Sr2AlH4I3 (P2_1, No. 4)
functional: PBEsol ΔSCF, scaled to measurement
estimated lowest 4f→5d absorption energy of Ce³⁺: 2.95 eV

YSF (P6_3mc, No. 186)
functional: PBEsol ΔSCF, scaled to measurement
estimated lowest 4f→5d absorption energy of Ce³⁺: 2.70 eV